Computed values

[PET-OMAD-S (machine-learned potential)] Ga5Al3Sb8 (Amm2): volume = 28.7 Å³ per atom
[optPBE-vdW] HfTa2CN2 (I4mm): volume = 11.4 Å³ per atom
[PET-MAD-S 1.6+D3(BJ) (machine-learned potential)] HgB2C8N8 (P-3m1), under biaxial strain of +3% in the (0001) plane: volume = 17.5 Å³ per atom
[rVV10+SOC] fluorite-type platinum dialuminide (Fm-3m), uniaxial strain ∥ [111]: -1.2%: volume = 17.7 Å³ per atom [measured: unstrained PtAl2 (Fm-3m): volume = 17.20 Å³/atom (diffraction)]
[LDA] InAl3As4 (I-42m): volume = 23.4 Å³ per atom
[CHGNet 0.3.0 (machine-learned potential)] MgInGa4S8 (F-43m), -2% uniaxial strain along [111]: volume = 20.6 Å³ per atom
[HSE12s] Ge3C (P-3m1): volume = 17.0 Å³ per atom
[PET-MAD-S 1.6 (machine-learned potential)] Zn2Hg2SeTe3 (P3m1), under biaxial strain of -0.8% in the (10-10) plane: volume = 30.3 Å³ per atom